Computed values

compound & space group & system & method & remark & atomic volume [Å³ per atom] & expt. \\
\hline
Ru2Rh4In5Ga & I4mm & - & r2SCAN & - & 16.0 & - \\
orthorhombic Hf$_{2}$N & Pnnm & - & SevenNet-0 (machine-learned potential) & - & 15.4 & - \\
trigonal HfZr$_{2}$S$_{2}$Se$_{4}$ & P3m1 & under an applied pressure of 6 GPa & HSE06+D3(BJ) & - & 20.7 & - \\
cubic NbPtCu$_{4}$ & F-43m & - & WC & - & 12.7 & - \\
quaternary Heusler MnCoNiSn & F-43m & (001) in-plane biaxial strain of -0.5% & MACE-MPA-0 (machine-learned potential) & - & 13.7 & - \\
K2PbF6 & P-3m1 & - & HISS & - & 16.5 & - \\
Si3Ge3N8 & Cc & - & PET-OMAD-S (machine-learned potential) & - & 11.4 & - \\
Sc2PBi & P63/mmc & at 2 GPa & r²SCAN+SOC & - & 22.0 & - \\
tetragonal Sc$_{2}$PdZn & P4/mmm & - & SOGGA11 & - & 19.3 & - \\
tetragonal BeAg2PbS4 & I-4 & - & PET-OMAD-S (machine-learned potential) & - & 21.2 & - \\
Ba2AuO2Br & R-3m & - & BLYP & - & 29.1 & - \\
orthorhombic VNO$_{2}$F$_{6}$ & Cmmm & under an applied pressure of 1 GPa & rVV10 & - & 12.0 & - \\
orthorhombic Mn$_{5}$Ru & Cmmm & - & PBEsol & doubtful & 11.4 & - \\
tetragonal Cd$_{8}$Al & I4/mmm & - & PBEsol & - & 20.6 & - \\
orthorhombic In$_{3}$P$_{2}$As & Pmm2 & - & PBEsol & - & 26.3 & - \\
cubic Be$_{4}$Te$_{3}$O & P-43m & - & rVV10 & - & 18.1 & - \\
trigonal BaMgPd$_{2}$Zn$_{2}$ & P-3m1 & (11-20) in-plane biaxial strain of +1% & LDA & - & 20.3 & - \\
cubic Zr$_{3}$AlC & Pm-3m & - & SCAN+rVV10 & - & 18.3 & - \\
monoclinic ZnN$_{6}$ & C2 & (001) in-plane biaxial strain of -0.8% & PBEsol & - & 14.0 & - \\
zircon-type ZrSiO$_{4}$ & - & - & SevenNet-l3i5 (machine-learned potential) & - & 11.3 & volume = 10.94 Å³/atom (diffraction) \\
monoclinic Ga$_{2}$AlN$_{2}$P & Cm & - & HISS+SOC & - & 13.4 & - \\
tetragonal Ba$_{3}$AlO$_{4}$F & I4/mcm & - & SevenNet-0+D3(BJ) (machine-learned potential) & - & 17.0 & - \\
Be3Zn3S4Te2 & P3m1 & - & PET-OMat-S (machine-learned potential) & - & 20.1 & - \\
tetragonal MgCu$_{2}$HfTe$_{4}$ & I-42m & - & PBEsol & - & 29.1 & - \\
NaCl-type ScS & - & uniaxial strain ε = -0.75% along [001] & LAK & - & 18.2 & unstrained ScS (Fm-3m): volume = 17.23 Å³/atom (diffraction) \\
cubic Fr$_{2}$MoCuI$_{6}$ & Fm-3m & - & PBE0 & not the ground state & 38.7 & - \\
tetragonal CaMgZn$_{2}$Al & I-4m2 & (001) in-plane biaxial strain of +1.5% & r2SCAN & - & 20.9 & - \\
zinc-blende CdTe & - & uniaxial strain ε = +0.5% along [111] & r2SCAN & - & 35.3 & unstrained CdTe (F-43m): volume = 34.01 Å³/atom (diffraction) \\
half-Heusler LuPdBi & - & - & PBEsol & - & 23.5 & - \\
monoclinic La$_{4}$S$_{2}$TeSeH$_{4}$ & C2/m & (001) in-plane biaxial strain of +1.6% & PBEsol & - & 19.3 & - \\
tetragonal LiCd$_{2}$InTe$_{4}$ & I-42m & - & optB88-vdW & - & 35.1 & - \\
orthorhombic Ti$_{3}$Ir & Immm & - & vdW-DF2 & - & 16.6 & Ti3Ir (Pm-3n): volume = 15.64 Å³/atom (diffraction) \\